First-principles data

[PBE+D3(BJ)] zinc-blende Sn₀.₅Ge₀.₅, Al_Sn, x_Al = 12.5% (remark: doubtful): near-Fermi-level density of states (DOS, window half-width ≈ 0.4 eV) = 0.173 states/eV per atom
[PBE+D3] rock-salt barium telluride (Fm3̄m, #225), (110) slab, thickness t = 5.0 Å: VBM depth below vacuum = 3.87 eV; vs observed: BaTe (cubic, Fm-3m): ionisation energy = 4.8 eV (298 K, photoelectric threshold)
[DFT (PBEsol)] 4H-silicon carbide (P6₃mc, #186), (101̄0) slab, 5.3 Å thick hydrogen-passivated film: VBM depth below vacuum = 5.09 eV
[DFT (PBEsol)] tetragonal BSbO₄ (I4̄, #82), neutral V_Sb, supercell size: 24 atoms: total spin magnetic moment of the cell = 4.997 μB, maximum spin magnetic moment on a single atom = 0.919 μB
[DFT (PBEsol)] orthorhombic ordered Hf₀.₅Ti₀.₅Si₂ (Amm2, #38), (010) slab, thickness t = 7.2 Å: near-Fermi-level density of states (DOS, window half-width ≈ 0.2 eV) = 0.656 states/eV per atom
[AM05] Al4GeO8 (C2/m), (001) surface, 22.8 Å film (remark: doubtful: it includes the strain energy of another functional's geometry): specific surface energy = 1.83 J/m2
[DFT (PBEsol)] orthorhombic Ta₂V (Fmmm, #69), (001) slab, thickness t = 13.3 Å: average distance from each atom to its closest neighbor = 2.622 Å, slab thickness d between the centres of the outermost atoms = 10.74 Å, min. internuclear distance = 2.596 Å
[DFT (PBE)] TiSi (titanium monosilicide), thin film exposing the (100) face, ~11 Å thick (remark: doubtful): near-Fermi-level density of states (DOS, window half-width ≈ 0.2 eV) = 0.635 states/eV per atom
[rev-vdW-DF2] rhombohedral GeSb₂Te₄ (GST124) (R3m, #160), ultrathin sheet, 1L (remark: doubtful): VBM depth below vacuum = 4.77 eV
[r2SCAN+rVV10] Nb₂CAs MAX phase (P6₃/mmc, #194), neutral V_As, relative to the pure elements, supercell of 32 atoms: formation energy E_f = 2.64 eV
[DFT (PBE)] orthorhombic Si₂C (disilicon carbide) (C222₁, #20), (010) slab, thickness t = 3.7 Å: average distance from each atom to its closest neighbor = 1.844 Å, slab thickness d between the centres of the outermost atoms = 2.514 Å, min. internuclear distance = 1.809 Å
[PET-OMat-S (machine-learned potential)] trigonal Te (tellurium) (P3₁21, #152): average volume per atom = 35.2 Å³/atom; vs observed: volume = 33.94 Å³/atom (diffraction)
[r2SCAN+rVV10] trigonal Sc₂Ge₂S₅ (P3̄m1, #164), ultrathin sheet, 1L: VBM depth below vacuum = 6.19 eV
[r2SCAN+D3(BJ)] Ga3AlN2P2 (Cm), (010) surface, 3.5 Å film: VBM depth below vacuum = 6.00 eV
[MACE-MPA-0 (machine-learned potential)] cubic lead difluoride, Ba_Pb, substituted fraction x = 1/8: substitutional energy = -4.36 eV
[DFT-LDA] tetragonal GaNO₄ (I4̄, #82), (100) slab, thickness t = 9.1 Å: calculated band-gap energy = 3.07 eV
[Stillinger-Weber (force field)] Hg2ZnS3 (Imm2): Voigt–Reuss–Hill shear modulus = 20.77 GPa, Hill-averaged Young's modulus = 56.72 GPa, maximum zone-centre phonon frequency ω_max of the modelled cell = 434.0 cm⁻¹, Poisson's ratio (Voigt–Reuss–Hill average) = 0.365, vL (polycrystal) = 3.818 km s⁻¹, speed of sound (shear waves, polycrystal) = 1.759 km s⁻¹
[r2SCAN meta-GGA] trigonal Cd₄Zn₂SSe₅ (P3m1, #156), Au_Zn (site 2 of 2), substituted fraction x = 1/6: calculated width of the largest electronic gap close to EF = 0.850 eV, calculated HOMO-LUMO gap = 0.000 eV
[PBE+D3(BJ)] BiSb3Se3Te3 (Cm), sheet, 1 layer (remark: doubtful): CBM depth below vacuum = 4.69 eV
[DFT (PBEsol)] rhombohedral K₄ZnP₂ (R3̄m, #166), (112̄0) slab, thickness t = 5.6 Å: average distance from each atom to its closest neighbor = 2.721 Å, slab thickness d between the centres of the outermost atoms = 3.429 Å, min. internuclear distance = 2.190 Å
[vdW-DF-C09] orthorhombic Cs₂S₃ (dicesium trisulfide) (Cmc2₁, #36), (100) slab, thickness t = 3.9 Å: CBM depth below vacuum = 2.15 eV
[DFT-LDA] trigonal In₃Al₂GaN₆ (P31m, #157): B0 = 170 GPa
[DFT (PBEsol)] Ti2RuCu (P4/mmm), (110) surface, 6.5 Å film: near-Fermi-level density of states (DOS, window half-width ≈ 0.2 eV) = 0.982 states/eV per atom
[DFT (PBEsol)] hexagonal LiHg₃ (P6₃/mmc, #194), neutral Hᵢ, biaxial ε∥ = +1.2% on (0001), 24 atoms/cell: largest displacement of a host atom = 0.083 Å